Computed values

monoclinic AlN6Sc4Y (P2/m, #10) / DFT-r2SCAN / formation energy per atom -1.93 eV atom⁻¹
monoclinic Cd3Te4Zn (C2/m, #12) / DFT-PBEsol / formation energy per atom -0.22 eV atom⁻¹
rhombohedral O6Pb3Sn (R3, #146) / rev-vdW-DF2 (remark: doubtful: two programs disagree under rev-vdW-DF2) / mh* (harmonic average over directions) 1.230 m_e
rhombohedral H2NbO6Ta (R3, #146) / PBEsol+DMFT / max. long-lived d moment (PM state) 0.000 μB / largest instantaneous d-electron local moment 1.340 μB
monoclinic AlAs6In5 (Pm, #6) / r2SCANh / calculated minimum direct band gap 0.856 eV
cubic CdO (Fm-3m, #225), -0.8% (001) biaxial strain / DFT-r2SCAN / volumetric mass density 8.153 g/cm3 / mean NN distance 2.343 Å / minimum distance from O to its nearest neighbors 2.343 Å / longest O–X distance (X = first-shell neighbor) 2.382 Å / out-of-plane strain normal to (001) 0.819 %; vs experiment: unstrained CdO (cubic, Fm-3m): density = 8.15 g/cm³ (298 K)
Al6GaP4As3 (R3m), +1.6% biaxial strain in the (0001) plane, other dimensions held / DFT-HSE06 / calculated VBM–CBM gap 1.91 eV
tetragonal CoIr9Ru2 (P4/mmm, #123), +1% (100) biaxial strain / optPBE-vdW (remark: doubtful) / net spin moment 0.06 μB per atom
TaCoIrAl5 (P1) / DFT-PBEsol / formation energy per atom -0.37 eV atom⁻¹
tetragonal Hf2N5Ru3 (I4/mmm, #139) / DFT-PBEsol / density of electronic states g(E) within roughly 0.2 eV on either side of the Fermi level 0.609 states/eV per atom / spin polarization around the Fermi energy 3.57 %
La2Mn2CGe2 (C2/m) / PET-OMat-S (machine-learned potential) / bulk modulus B0 77 GPa
NiWO4 (P2/c), -2% biaxial strain in the (010) plane / DFT-r2SCAN / average volume per atom 10.4 Å3/atom; vs experiment: unstrained NiWO4 (P2/c): volume = 10.65 Å³/atom (diffraction)
cubic Ba2IrO6Zn (Fm-3m, #225) / DFT-HSE06 (remark: doubtful: it includes the strain energy of another functional's geometry) / formation energy per atom -1.79 eV atom⁻¹
orthorhombic Ba2MgP2 (Cmc21, #36) / DFT-HSE06 / calculated VBM–CBM gap 1.60 eV
tetragonal Co3Ni (P4/mmm, #123) / DFT-PBEsol / net spin moment 1.42 μB per atom
rhombohedral Ga2SSe (R3m, #160), +1% (0001) biaxial strain / rev-vdW-DF2 (remark: without LO-TO splitting) / maximum zone-center phonon frequency (no LO-TO splitting) 320 cm-1; vs experiment: unstrained GaSe0.5S0.5 (alloy, layered hexagonal, P63/mmc): highest zone-centre phonon = 340 cm⁻¹ (Raman spectroscopy)
orthorhombic AuGaSr2 (Amm2, #38) / MACE-MPA-0 (machine-learned potential) (remark: doubtful: it relaxed to a cell whose proportions differ from the given one's by over 8%) / frequency of the lowest Γ-point optical mode (negative values denote imaginary frequencies) 67.72 cm-1
monoclinic Al9Mn3Y (C2/m, #12) / HISS / density of electronic states g(E) within roughly 0.4 eV on either side of the Fermi level 0.261 states/eV per atom
rock-salt GaTe (Fm-3m, #225) / MS-B86bl / average volume per atom 24.9 Å3/atom; vs experiment: GaTe (C2/m): volume = 29.94 Å³/atom (diffraction)
monoclinic AlAu8Zn2 (C2/m, #12), -3% (100) biaxial strain / PBEsol+D3(BJ) / density of electronic states g(E) within roughly 0.4 eV on either side of the Fermi level 0.261 states/eV per atom
cinnabar (HgS) (P3221, #154) / HSE06+D3 (remark: doubtful: two programs disagree under rev-vdW-DF2) / a 4.280 Å; vs experiment: a = 4.149, c = 9.495 Å (α, cinnabar)
tetragonal B3Ga2N3P2 (I-4m2, #119) / DFT-r2SCAN (remark: doubtful) / 589 nm refractive index 2.502 / 589 nm extinction coefficient 0.365
cubic GaO3Y (Pm-3m, #221) / DFT-HSE06 / average volume per atom 10.9 Å3/atom
tetragonal Co2Fe2Ga2NiPt (P-4m2, #115) / DFT-PBEsol / average volume per atom 11.9 Å3/atom
ZrCu3S4 (P-43m) / PET-MAD-S 1.6 (machine-learned potential) / average volume per atom 21.3 Å3/atom
monoclinic FeHg2SeTe2 (C2/m, #12) / MACE-MPA-0 (machine-learned potential) / frequency of the lowest Γ-point optical mode (negative values denote imaginary frequencies) 15.88 cm-1
rhombohedral C4F6 (R-3m, #166), at a pressure of 6 GPa / r2SCANh / calculated VBM–CBM gap 7.04 eV
Co2LiSi (Fm-3m), on the lattice of Co2FeSi / BEEF-vdW / bulk modulus B0 114 GPa
trigonal Cd2MgS6Zn3 (P3m1, #156), (11-20) plane strained biaxially by +2%, remaining dimensions unchanged / DFT-r2SCAN / mh* (harmonic average over directions) 0.615 m_e / energy relative to the unstrained structure 7.933 meV atom⁻¹ / mean in-plane stress (negative in compression) 2.973 GPa
rhombohedral NbPtSnTe6 (R3, #146), (0001) plane strained biaxially by +2%, remaining dimensions unchanged / r2SCAN+rVV10 / mean NN distance 2.759 Å / minimum distance from Nb to its nearest neighbors 2.776 Å / longest Nb–X distance (X = first-shell neighbor) 2.824 Å
monoclinic BaCF (C2/m, #12), sheared by +1.5% between the [100] and [010] axes / mBJ (remark: doubtful) / electron effective mass 1.13 m_e
triclinic AlInLi2SSe3 (P1, #1) / DFT-HSE06 / calculated VBM–CBM gap 3.38 eV